{"formula": "MgO", "sg": "Fm-3m", "case": "(110) surface, 6.0 Å film", "observed": "MgO (Fm-3m): ionisation energy = 6.7 eV (MIES)", "xc": "LDA", "ionization potential [eV]": 5.10}
{"formula": "CaH4CdO4", "case": "two-dimensional structure", "xc": "PBE+D3(BJ)", "ionization potential [eV]": 4.56}
{"formula": "Sb2Se2S", "case": "sheet", "xc": "GGA-PBE", "remark": "doubtful", "ionization potential [eV]": 5.57}
{"formula": "MgV2O6", "sg": "C2/m", "case": "(010) surface, 3.5 Å film", "xc": "GGA-PBEsol", "ionization potential [eV]": 7.37}
{"formula": "Ag4TiS4", "sg": "No. 121", "case": "(100)-oriented surface, slab thickness = 8.8 Å", "xc": "GGA-PBE", "ionization potential [eV]": 5.32}
{"formula": "MgZnO2", "sg": "No. 166", "case": "(11-20)-oriented surface, slab thickness = 8.9 Å", "xc": "LDA", "ionization potential [eV]": 5.08}
{"formula": "InAlN2", "sg": "No. 156", "case": "(11-20)-oriented surface, slab thickness = 5.0 Å", "xc": "HSE", "ionization potential [eV]": 5.81}
{"formula": "Ga2AlP2Sb", "sg": "I-4m2", "case": "(100) surface, 6.1 Å film", "xc": "r2SCAN+D3(BJ)", "ionization potential [eV]": 4.93}
{"formula": "SiGe2N4", "sg": "P21/m", "case": "(010) surface, 6.0 Å film", "xc": "PBE0@PBE", "ionization potential [eV]": 7.42}
{"formula": "Sr2PdO3", "sg": "No. 71", "case": "(010)-oriented surface, slab thickness = 4.0 Å", "xc": "HSE", "ionization potential [eV]": 4.26}
{"formula": "Sb2Se3 (antimony(III) selenide)", "sg": "No. 62", "case": "two-dimensional structure, 2-layer slab", "observed": "Sb2Se3 (orthorhombic, Pbnm setting, Pnma): ionisation energy = 5.13 eV ((100) face, XPS valence band edge and secondary electron cut-off)", "xc": "LDA", "ionization potential [eV]": 5.04}
{"formula": "H3OCl", "case": "substitutional sulfur impurity at the oxygen site in a sheet, site fraction 1/4", "xc": "GGA-PBEsol", "remark": "doubtful: it relaxed to a cell whose proportions differ from the given one's by over 8%", "ionization potential [eV]": 7.53}